DFT results

At the DFT (PBEsol) level, the (1 1 0) face of orthorhombic FeCoPt2 [Pmmm] (4.3 Å slab) shows a mean density of states in a window of roughly ±0.2 eV centred on EF of 1.094 states/eV per atom, a DOS spin polarization near EF of -50.72 % and a largest atomic spin magnetic moment of 3.059 μB.

At the DFT (PBEsol) level, tetragonal TaRuCo2 [P4/mmm] shows a mean density of states in a window of roughly ±0.4 eV centred on EF of 1.057 states/eV per atom.

According to vdW-DF, CaF2-type cobalt disilicide has a mean density of states in a window of roughly ±0.2 eV centred on EF of 0.354 states/eV per atom and a ⟨vF⟩ of 7.343 10⁵ m/s.

At the PET-OMat-S (machine-learned potential) level, monoclinic Pb6SSe5 [C2/m] shows a bulk modulus B0 of 45 GPa.

According to r2SCAN meta-GGA, the (1 1 0) face of orthorhombic TiNbGe4 [F222] (4.3 Å slab) has a work function Φ of 4.42 eV.

According to PBE+D3(BJ), the point defect v_Hf (q = 0) (next to 6 Se) in monoclinic Hf2Se3Te [P2_1/m] (supercell size: 24 atoms, reference: pure elements) has a formation energy E_f of 6.11 eV.

According to PET-OMat-S (machine-learned potential), a neutral H interstitial in NiTeSe [P3m1] (27-atom cell, from the pure elements) (remark: doubtful: it includes the strain energy of another functional's geometry) has a formation energy E_f of 0.75 eV.

At the PBE+D4 level, the (1 1 0) face of NaCl-type lithium hydride (4.2 Å slab) shows an IP of 4.01 eV.

According to r2SCAN meta-GGA, the point defect Ca_K in tetragonal potassium hydrogen difluoride (substitution level 1/8) has a lattice parameter a of 5.576 Å, a unit cell dimension c of 6.943 Å, a doped-site bond distance d_avg, averaged over the 8 nearest neighbours of 2.400 Å and a lattice volume change on a per-atom basis of 2.396 %.

As measured, MgO (Fm-3m) has a formation enthalpy of -601.6 kJ/mol (298 K, microcrystal). At the PBEsol+D3(BJ) level, MgO (magnesia) shows a formation energy per atom of -2.95 eV/atom.

At the DFT (PBE) level, the (10-11) face of trigonal SrAl2Si2 [P-3m1] (9.8 Å slab) (remark: doubtful) shows a mean density of states in a window of roughly ±0.2 eV centred on EF of 0.091 states/eV per atom.

At the rVV10 level, MoO3-II [P21/m] (remark: doubtful) shows an electron effective mass of 0.96 m₀.

Experimentally, SnS2 (hexagonal, P-3m1) has a formation enthalpy of -153.6 kJ/mol (298.15 K). According to PET-MAD-S 1.6 (machine-learned potential), cubic SnS2 (tin(IV) sulfide) [Fd-3m] has a formation energy per atom of -0.52 eV/atom.

According to DFT (PBE), the point defect Co_Ta (q = 0) in tetragonal ScTaFeCo [P4mm] (supercell size: 32 atoms, reference: pure elements) has a formation energy E_f of 1.14 eV.

At the DFT (PBEsol) level, the (1 0 0) face of tetragonal YCo2Ge2 [I4/mmm] (3.9 Å slab) shows a mean density of states in a window of roughly ±0.2 eV centred on EF of 0.936 states/eV per atom.

At the DFT (PBEsol) level, MoGe2 [Pnma] shows a mean density of states in a window of roughly ±0.4 eV centred on EF of 0.145 states/eV per atom.

According to PET-OMat-S (machine-learned potential), the point defect Hf_Nb in tetragonal NbP (niobium phosphide) [I4_1md] (substitution level 1/18) has a substitution energy E_sub of -0.37 eV.

At the PET-OMAD-S (machine-learned potential) level, the (10-10) face of trigonal Ti2VCN2 [P-3m1] (5.2 Å slab) shows a specific surface energy of 3.05 J m-2.

According to rVV10, a (100)-oriented film of InSb (indium(III) antimonide) (t ≈ 12 Å, outermost Sb atoms replaced with N) (remark: doubtful) has a work function Φ of 4.58 eV.

According to DFT (PBEsol), orthorhombic PbGeSSe [Pmn2_1] has an average volume per atom of 23.9 Å^3/atom.

According to DFT (PBEsol), the point defect v_Zr (q = 0) in a sheet of HfZrS3Te (supercell size: 36 atoms, reference: pure elements) has a formation energy E_f of 5.90 eV.

According to DFT (PBEsol), the (10-10) face of trigonal Mg2CdO3 [P-3m1] (8.1 Å slab) (remark: doubtful: it includes the strain energy of another functional's geometry) has a specific surface energy of 2.62 J m-2.

At the PBE+D3(BJ) level, the point defect Se_P in orthorhombic P (phosphorus) [Cmce] (substitution level 1/24) shows a mean density of states in a window of roughly ±0.4 eV centred on EF of 0.176 states/eV per atom.

At the PBEsol+D3(BJ) level, the point defect As_Te (6-fold site) in a sheet of Sb2Te3 (antimony(III) telluride) (-2% in-plane biaxial strain, 16.7% As doping) shows a work function Φ of 5.00 eV.

Experimentally, bulk ZrO2 (phase not stated) has a band gap of 5.8 eV. At the HSE06 hybrid DFT level, the (1 0 0) face of rutile-type zirconium dioxide (9.7 Å slab) shows a calculated VBM–CBM gap of 5.69 eV.

At the DFT (PBE) level, Al3N2P [Imm2] shows a G_VRH of 81.36 GPa, a VRH Young's modulus of 204.2 GPa, a Hill-averaged Poisson ratio of 0.255, an empirical Vickers hardness estimate of 12.29 GPa, a polycrystalline P-wave velocity of 9.225 km/s and an aggregate shear-wave velocity VS of 5.292 km/s.

At the PBE+D3(BJ) level, the point defect S_i (q = 0) in Janus PtSSe (supercell of 27 atoms) shows a max. displacement of host atoms of 1.645 Å.

At the PBE+D3 level, orthorhombic magnesium silicon nitride [Pna2_1] shows an average volume per atom of 10.8 Å^3/atom.

In the lab, Ge3N4 (phase not stated) shows a formation enthalpy of -15.1 kcal/mol, or -0.0935 eV/atom (298 K). According to r2SCAN meta-GGA, spinel germanium(IV) nitride (remark: doubtful: it includes the strain energy of another functional's geometry) has a formation energy per atom of -0.06 eV/atom.

According to DFT (PBEsol), the (110) surface of InGa2As3 [Cmc21] (12.0 Å film) has an EA of 4.05 eV.

According to DFT (PBE), orthorhombic TiSnS4 [Imma] has a formation energy per atom of -0.76 eV/atom.

In the lab, ScAg (Pm-3m) shows a volume of 19.86 Å³/atom (diffraction). According to PW91, B2 ScAg has an average volume per atom of 20.1 Å^3/atom.